DFT results

[MACE-MPA-0 (machine-learned potential)] Al2InGa3N3P3 in P31m: enthalpy of formation = -0.45 eV/atom
[rSCAN] CaHfAu2Sn4 in P4/mmm, #123 (remark: doubtful: it includes the strain energy of another functional's geometry): enthalpy of formation = -0.29 eV/atom
[PBE] SnPbSiO6 in P2, #3 (remark: doubtful: it includes the strain energy of another functional's geometry): enthalpy of formation = -1.46 eV/atom
[PBE] ScYN2 in C2/m, #12 (remark: doubtful: it includes the strain energy of another functional's geometry): enthalpy of formation = -1.81 eV/atom
[MACE-MPA-0 (machine-learned potential)] vysotskite (palladium(II) sulfide) in P4_2/m, #84: enthalpy of formation = -0.36 eV/atom [experiment: formation enthalpy = -75 kJ/mol]
[PBEsol] WSnO4 in Cmmm: enthalpy of formation = -1.73 eV/atom [experiment: WSnO4 (phase not stated): formation enthalpy = -1163 kJ/mol, or -2.009 eV/atom (298 K)]
[PBEsol] NbTiO4 in P2_1/c, #14: enthalpy of formation = -2.88 eV/atom
[r2SCAN] Nb2O5 in P21/m (remark: doubtful: it includes the strain energy of another functional's geometry): enthalpy of formation = -2.88 eV/atom [experiment: Nb2O5 (phase not stated): formation enthalpy = -1905 kJ/mol (298 K)]
[PBEsol] ZrNbPt2 in Amm2, #38: enthalpy of formation = -0.76 eV/atom
[LDA] LiInBr4 in P3m1, #156: enthalpy of formation = -1.08 eV/atom
[MACE-MPA-0 (machine-learned potential)] Ca2FeMoBi4 in P-4m2, #115: enthalpy of formation = -0.07 eV/atom
[AM05] lanthanum yttrium oxide (LaYO3) in P3m1, #156: enthalpy of formation = -3.42 eV/atom
[r2SCAN] TiSiO4 in C2 (remark: doubtful: it includes the strain energy of another functional's geometry): enthalpy of formation = -3.10 eV/atom
[PBEsol] CoNiCu in Imm2, #44: enthalpy of formation = 0.09 eV/atom
[SevenNet-0 (machine-learned potential)] CuAlOSe in R3m, #160 (remark: doubtful: it relaxed to a cell whose proportions differ from the given one's by over 8%): enthalpy of formation = -0.98 eV/atom
[LDA] YPtMg in P-62m: enthalpy of formation = -0.96 eV/atom
[r2SCAN] NiPt in Pm-3m, #221 (remark: doubtful: it includes the strain energy of another functional's geometry): enthalpy of formation = 0.02 eV/atom [experiment: NiPt (P4/mmm): formation enthalpy = -19 kJ/mol, or -0.096 eV/atom (298 K, calorimetry)]
[r2SCAN] ZrSnO4 in Pnc2: enthalpy of formation = -2.81 eV/atom
[SevenNet-l3i5 (machine-learned potential)] Pd6InBBi in P-6, #174: enthalpy of formation = -0.28 eV/atom
[SCAN] VNbO4 in Pc, #7 (remark: doubtful: it includes the strain energy of another functional's geometry): enthalpy of formation = -2.88 eV/atom
[PBE] NbPI in P-6m2, #187 (remark: doubtful: it includes the strain energy of another functional's geometry): enthalpy of formation = -0.23 eV/atom
[PW91] WZrTiS6, freestanding sheet: enthalpy of formation = -1.16 eV/atom
[PET-MAD-S 1.6 (machine-learned potential)] HgSnSeTe in P-6m2, #187 (remark: doubtful: it includes the strain energy of another functional's geometry): enthalpy of formation = -0.05 eV/atom
[LDA] Sn5S2Se3 in R-3m, #166: enthalpy of formation = -0.56 eV/atom